Calculated properties

crystal; space group; system; expt.; functional; remark; result
Sc2In2S; R-3m, no. 166; -0.5% uniaxial deformation along [11-20]; -; DFT (PBEsol); -; lowest optical-branch frequency at the BZ center (negative for an imaginary mode) 47.60 cm-1
CsCl-type RhIn; -; -; volume 16.32 Å³/atom (diffraction); HSE06 hybrid DFT; -; atomic volume 16 Å3/atom
CoAuCu; P3m1; -; -; r2SCAN meta-GGA; -; "DOS near EF (about ±0.2 eV) 0.670 states/eV per atom; avg. Fermi velocity vF 4.435 10⁵ m/s; spin polarization around the Fermi energy -59.64 %; largest on-site spin moment 2.058 μ_B"
Al6PSb5; Pmm2, no. 25; -; -; PET-OMat-S (machine-learned potential); without LO-TO splitting; highest Γ-point phonon frequency 393 cm-1